## Al2PAs in P-4m2
GFN1-xTB (tight binding) results
elastic stiffness c44: 44.14 GPa
Voigt-Reuss-Hill Poisson ratio ν_VRH: 0.291
calculated Vickers hardness (empirical relation): 5.054 GPa
longitudinal sound speed in the polycrystalline material: 6.060 km/s
transverse acoustic velocity vT in polycrystalline form: 3.289 km/s
Debye temperature (elastic): 393.2 K

## CdHg3S2Se2 in P3m1
Stillinger-Weber (force field) results
elastic stiffness c44: 21.88 GPa

## InAl2P2As in I-4m2
PET-OMat-S (machine-learned potential) results
elastic stiffness c44: 49.79 GPa

## AlNbC2 in P-6m2
MACE-MPA-0 (machine-learned potential) results
elastic stiffness c44: 62.88 GPa
Voigt-Reuss-Hill Poisson ratio ν_VRH: 0.327
longitudinal sound speed in the polycrystalline material: 7.713 km/s
transverse acoustic velocity vT in polycrystalline form: 3.911 km/s
Debye temperature (elastic): 560.8 K

## ZrTaN2 in P-6
SevenNet-l3i5 (machine-learned potential) results
elastic stiffness c44: 107.5 GPa
Voigt-Reuss-Hill Poisson ratio ν_VRH: 0.329
longitudinal sound speed in the polycrystalline material: 6.379 km/s
transverse acoustic velocity vT in polycrystalline form: 3.218 km/s
Debye temperature (elastic): 464.6 K

## MgGaCH in P4/mmm
SevenNet-l3i5 (machine-learned potential) results
elastic stiffness c44: 39.87 GPa

## Ba2Pd4PGe3 in P4mm
PET-OMat-S (machine-learned potential) results
elastic stiffness c44: 43.78 GPa

## In4GaAlAs6 in P3m1
PET-OMAD-S (machine-learned potential) results
elastic stiffness c44: 23.14 GPa
Voigt-Reuss-Hill Poisson ratio ν_VRH: 0.289
calculated Vickers hardness (empirical relation): 4.142 GPa
longitudinal sound speed in the polycrystalline material: 4.188 km/s
transverse acoustic velocity vT in polycrystalline form: 2.283 km/s
Debye temperature (elastic): 254.5 K

## PbGeSi4 in P3m1
PET-MAD-S 1.6 (machine-learned potential) results
elastic stiffness c44: 33.75 GPa
Voigt-Reuss-Hill Poisson ratio ν_VRH: 0.259
longitudinal sound speed in the polycrystalline material: 5.039 km/s
transverse acoustic velocity vT in polycrystalline form: 2.874 km/s
Debye temperature (elastic): 331.1 K

## FeMnNi in P3m1
PET-OMat-S (machine-learned potential) results
elastic stiffness c44: 94.03 GPa
Voigt-Reuss-Hill Poisson ratio ν_VRH: 0.162
longitudinal sound speed in the polycrystalline material: 5.497 km/s
transverse acoustic velocity vT in polycrystalline form: 3.491 km/s
Debye temperature (elastic): 519.3 K

## hexagonal WSi2 in P6_222
PBEsol results
elastic stiffness c44: 146.0 GPa
Voigt-Reuss-Hill Poisson ratio ν_VRH: 0.225
longitudinal sound speed in the polycrystalline material: 6.680 km/s
transverse acoustic velocity vT in polycrystalline form: 3.979 km/s
Debye temperature (elastic): 553.5 K
expt.: WSi2 (I4/mmm): Poisson's ratio = 0.15 (single crystal, ultrasonic pulse echo at room temperature), Debye temperature = 625 K (single crystal, from elastic constants, from pulse-echo elastic constants at room temperature)

## face-centered cubic Pt
PBEsol results
elastic stiffness c44: 74.65 GPa
Voigt-Reuss-Hill Poisson ratio ν_VRH: 0.397
longitudinal sound speed in the polycrystalline material: 4.141 km/s
transverse acoustic velocity vT in polycrystalline form: 1.715 km/s
Debye temperature (elastic): 234.0 K
expt.: C44 = 76.5 GPa (single crystal, 300 K), Poisson's ratio = 0.39, longitudinal speed of sound = 4.08 km/s (ultrasonic), transverse speed of sound = 1730 m/s, or 1.73 km/s (293 K), Debye temperature = 225 K (fcc, 298 K)

## Sn7Si5 in P3m1
SevenNet-l3i5 (machine-learned potential) results
elastic stiffness c44: 12.30 GPa

## Ba2SbTaO6 in P4/mmm
SevenNet-0 (machine-learned potential) results
elastic stiffness c44: 39.05 GPa

## KAg4In6 in P-6m2
PET-OMAD-S (machine-learned potential) results
elastic stiffness c44: 21.50 GPa
Voigt-Reuss-Hill Poisson ratio ν_VRH: 0.332
longitudinal sound speed in the polycrystalline material: 3.209 km/s
transverse acoustic velocity vT in polycrystalline form: 1.609 km/s
Debye temperature (elastic): 188.6 K

## Ti2TaMoAl12 in P4/mmm
EAM (force field) results
remark: doubtful: it relaxed to a cell whose proportions differ from the given one's by over 8%
elastic stiffness c44: 29.35 GPa
Voigt-Reuss-Hill Poisson ratio ν_VRH: 0.361
longitudinal sound speed in the polycrystalline material: 4.628 km/s
transverse acoustic velocity vT in polycrystalline form: 2.155 km/s
Debye temperature (elastic): 281.7 K